DFT results

MoCoNi₂ [F4̄3m] by SevenNet-l3i5 (machine-learned potential) → elastic constant C11 168.8 GPa, elastic constant C12 238.1 GPa, elastic constant C44 88.91 GPa
W2MoS6 [P3m1], -3% biaxial strain in the (0001) plane by rVV10 → lowest optical phonon at the zone centre (negative if imaginary) 19.94 cm⁻¹
GaAl₂Sb₃ [I4̄m2] by PBEsol → theoretical smallest direct gap 0.694 eV
SnSi₂Ge₃ [Cc] by PBEsol → hole mass (harmonic mean over directions) 0.097 m_e
Cd2HgZn3Te6 [P3m1] by MACE-MPA-0+D3(BJ) (machine-learned potential) → shear modulus (Hill average) 14.80 GPa, Young's modulus (Hill average) 40.07 GPa, elastic constant C11 66.32 GPa, elastic constant C12 39.04 GPa, elastic constant C13 28.92 GPa, elastic constant C33 86.11 GPa
NbTa₃Si₄ [Pmmm], at 20 gigapascals by r2SCAN → lattice constant a 3.474 Å, lattice constant b 3.654 Å, lattice constant c 8.982 Å, density 10.89 g/cm³, mean distance to the nearest neighbour 2.524 Å, shortest distance from Ta to its first shell of neighbours 2.521 Å
WMoSSe₃ [P3m1], (0001) biaxial strain, ε = +2% by PBE+D3(BJ) → strain normal to the (0001) plane -0.743 %
CaPd₂Ge₂ [I4/mmm], (001) biaxial strain, ε = -1.5% by PET-OMAD-S (machine-learned potential) → volume 18 Å³ per atom
Ca₂BiNbO₆ [Amm2], using the Sr₂BiNbO₆ cell parameters by r2SCAN (remark: doubtful) → hole mass (harmonic mean over directions) 2.274 m_e
alpha-silicon nitride [P31c] by PBE → volume 11 Å³ per atom; vs experimental value: volume = 10.49 Å³/atom (diffraction)
Bi₆TeSe₅ [P3m1], (0001) biaxial strain, ε = +1% by PET-OMat-S+D3(BJ) (machine-learned potential) → energy relative to the unstrained cell 0.761 meV/atom, mean in-plane stress, positive in tension 0.414 GPa
ScAlN2 [P3m1] by HSE03 → theoretical smallest direct gap 4.153 eV